InAl₂Se₃ in C2/m, no. 12 was studied in MS0 (remark: doubtful: it includes the strain energy of another functional's geometry), where its E_form equals -0.72 eV/atom.

Within GGA-PBEsol, the (11-20) surface of PtAuAg2 in P-6m2 (7.0 Å film) is found to have an electronic density of states near the Fermi level (within about 0.2 eV) of 0.404 states/eV per atom.

Pd₅Ag₄Zn in P4/mmm, no. 123 was studied in r2SCAN+D3(BJ)-ATM, where its electronic density of states near the Fermi level (within about 0.2 eV) equals 0.335 states/eV per atom.

ScCuIn in P6̄2m, no. 189 was studied in r2SCAN meta-GGA, where its computed band gap E_g equals 0.00 eV.

Li substituting for Ag in LaYAgZn in F-43m (1 in 8) was studied in r2SCAN+rVV10 (remark: doubtful: it includes the strain energy of another functional's geometry), where its substitutional energy equals 0.57 eV.

Within HSE06 hybrid DFT, Zr₂Ir₂Cu₂AlGa in P4̄m2, no. 115 is found to have a computed band gap E_g of 0.00 eV.

Within sX-LDA, a (112̄0) slab of ZnAlPS (about 13 Å thick (on the ordered crystal's own axes), with N for the outermost P) is found to have a computed min. direct gap of 2.332 eV.

A neutral vacancy on the As sublattice (site 3 of 6) in InGa₃Al₂As₆ in P1, no. 1 (24-atom cell, from the pure elements) was studied in GGA-PBEsol, where its ΔE_f equals 3.11 eV.

Within r2SCAN meta-GGA, V₂MoB₄ (100) in Immm, no. 71 (6.0 Å film) is found to have an electronic density of states near the Fermi level (within about 0.2 eV) of 0.494 states/eV per atom.

BaAu3Ge in P4/nmm was studied in r2SCAN meta-GGA, where its electronic density of states near the Fermi level (within about 0.4 eV) equals 0.361 states/eV per atom.

Within HSE06+D3(BJ), Bi substituting for Se (next to 2 Pt and 1 Sn) in SnPtSe₄ in C2/m, no. 12 (1 in 24) is found to have a substitutional energy of 1.09 eV.

In₂S₃ in R3̄c, no. 167 was studied in r2SCAN meta-GGA, where its cell parameter a equals 6.600 angstrom and its length of lattice vector c equals 17.74 angstrom. As measured, In2S3 (R-3c) has a = 6.561, c = 17.57 Å (diffraction).